Computed values

Crystal & Symmetry & System & Functional & Remark & Enthalpy of formation [eV/atom] & observed \\
\hline
Mg$_{2}$AlNbO$_{6}$ & Fm$\bar{3}$m & - & DFT-r2SCAN & - & -2.68 & - \\
NiTiO$_{3}$ & R32 & R32-ordered, unlike-pair fraction 88% & vdW-DF2 & not the ground state; doubtful: it includes the strain energy of another functional's geometry & -2.38 & NiTiO3 (R-3): formation enthalpy = -1202 kJ/mol (298 K, Kubaschewski's thermochemical tables) \\